Within r²SCAN, AgZn<sub>2</sub>I<sub>5</sub> in P1, triclinic (1.5 GPa) is found to have a volume per atom of 33.8 Å³/atom.
SrGa<sub>3</sub>Al<sub>4</sub> in P4/mmm, tetragonal was studied in r²SCAN, where its volume per atom equals 20.1 Å³/atom.
Within PBEsol, ordered MgSb<sub>0.5</sub>As<sub>1.5</sub> in C2, monoclinic is found to have a volume per atom of 25.0 Å³/atom.
Within optB88-vdW, YAg in Cmcm, orthorhombic is found to have a volume per atom of 24.4 Å³/atom. When YAg (Pm-3m) is measured, the volume is 23.70 Å³/atom (diffraction).
Within PBEsol, AuAlSeTe in I2<sub>1</sub>2<sub>1</sub>2<sub>1</sub>, orthorhombic is found to have a volume per atom of 26.6 Å³/atom.
Within r²SCAN, Au4Co3 in I4/mmm (remark: doubtful: it relaxed to a cell whose proportions differ from the given one's by over 8%) is found to have a volume per atom of 14.9 Å³/atom.
stannite Cu<sub>2</sub>ZnSiTe<sub>4</sub> in I-42m, tetragonal (+2.4% biaxial strain parallel to (100)) was studied in PET-OMat-S+D3(BJ) (machine-learned potential), where its volume per atom equals 26.5 Å³/atom.
Y<sub>2</sub>BiO<sub>2</sub> in I4/mmm, tetragonal (uniaxially strained by +3% along [100]) was studied in HISS, where its volume per atom equals 20.3 Å³/atom.
Within PET-OMAD-S (machine-learned potential), Cd<sub>5</sub>ZnS<sub>2</sub>Te<sub>4</sub> in P3m1, trigonal is found to have a volume per atom of 29.8 Å³/atom.
Ag<sub>3</sub>NiCu<sub>2</sub>Sn<sub>2</sub> in Amm2, orthorhombic was studied in HISS, where its volume per atom equals 16.4 Å³/atom.
Within HSEsol, NbRuIrCo in Pmmm, orthorhombic is found to have a volume per atom of 13.3 Å³/atom.
SrRhGa in P4/nmm, tetragonal (-0.75% biaxial strain parallel to (001)) was studied in HSE06, where its volume per atom equals 24.2 Å³/atom.
Sb<sub>2</sub>S<sub>2</sub>Se in R-3m, rhombohedral (3 GPa) was studied in r²SCAN+D3(BJ), where its volume per atom equals 23.6 Å³/atom.
ordered Ta<sub>4</sub>Al<sub>0.5</sub>Ga<sub>0.5</sub>Ge in P422, tetragonal (+2.4% biaxial strain parallel to (001)) was studied in HSE06, where its volume per atom equals 17.3 Å³/atom.
MgTeSe4 in P2/c was studied in r²SCAN, where its volume per atom equals 27.3 Å³/atom.
ordered Mg<sub>0.25</sub>Cd<sub>0.75</sub>S in P3m1, trigonal was studied in HSE06, where its volume per atom equals 24.8 Å³/atom.
Hf<sub>2</sub>In<sub>2</sub>N in R-3m, rhombohedral was studied in r²SCAN+D3(BJ)-ATM, where its volume per atom equals 18.5 Å³/atom.
RbBrF2 in R-3m was studied in vdW-DF3-opt1, where its volume per atom equals 26.2 Å³/atom.
Within HSE06, Al<sub>3</sub>Ni<sub>2</sub> in Immm, orthorhombic (remark: doubtful: it relaxed to a cell whose proportions differ from the given one's by over 8%) is found to have a volume per atom of 13.2 Å³/atom.
wurtzite InSb in P6<sub>3</sub>mc, hexagonal was studied in PET-OMat-S (machine-learned potential), where its volume per atom equals 36.5 Å³/atom. Experiment gives InSb (F-43m) a volume of 34.12 Å³/atom (diffraction).
Mg2Zn3Te5 in I-4m2 (-0.75% uniaxial strain along [110]) was studied in MACE-MPA-0 (machine-learned potential), where its volume per atom equals 31.7 Å³/atom.
Within r²SCAN+rVV10, Cr<sub>2</sub>Mn in Cmcm, orthorhombic (+0.8% biaxial strain parallel to (010)) is found to have a volume per atom of 11.1 Å³/atom.
Within HSE06, SrCaSn in F-43m, cubic is found to have a volume per atom of 39.5 Å³/atom. When SrCaSn (Pnma) is measured, the volume is 35.12 Å³/atom (diffraction).
TeBr<sub>3</sub> in Cm, monoclinic (1.5 GPa) was studied in r²SCAN+D3(BJ), where its volume per atom equals 31.3 Å³/atom.